DFT results

Within PBEsol+U, Au2ZnSiS2Se2 (C2) is found to have an atomic volume of 21.4 Å³ per atom.
Within r²SCAN, ZrSi2C3 (Imm2) is found to have an atomic volume of 12.1 Å³ per atom.
Experimentally, NbC (Fm-3m) has a volume of 11.16 Å³/atom (diffraction). NbC (P-62m, no. 189) was studied in GGA-PBEsol, where its atomic volume equals 11.9 Å³ per atom.
YBiO2S (P3m1) was studied in GGA-PBEsol, where its atomic volume equals 17.1 Å³ per atom.
Within r2SCAN+SOC, GaAl4N2P3 (I-4m2, no. 119) is found to have an atomic volume of 15.8 Å³ per atom.
In the lab, TiS2 (C2/m) shows a volume of 39.12 Å³/atom (diffraction). TiS2 (P4_2/mnm, no. 136) was studied in GGA-PBEsol, where its atomic volume equals 18.9 Å³ per atom.
Within PET-OMAD-S (machine-learned potential), Cd2GeSiP4 (I-4, no. 82) is found to have an atomic volume of 21.5 Å³ per atom.
Within r2SCAN+SOC, Al4N2PAs (P3m1, no. 156) is found to have an atomic volume of 15.5 Å³ per atom.
Within r²SCAN, Sr2Ni3 (P-3m1) is found to have an atomic volume of 25.0 Å³ per atom.
As measured, TiNi2Ga (Fm-3m) has a volume of 12.71 Å³/atom (diffraction). Within r2SCAN+rVV10, L21 TiNi2Ga is found to have an atomic volume of 12.3 Å³ per atom.
Within r²SCAN, Hf2InC MAX phase (at 4 GPa) is found to have an atomic volume of 17.1 Å³ per atom.
Within OFR2, MgIr2Sn2 (P-3m1) is found to have an atomic volume of 18.6 Å³ per atom.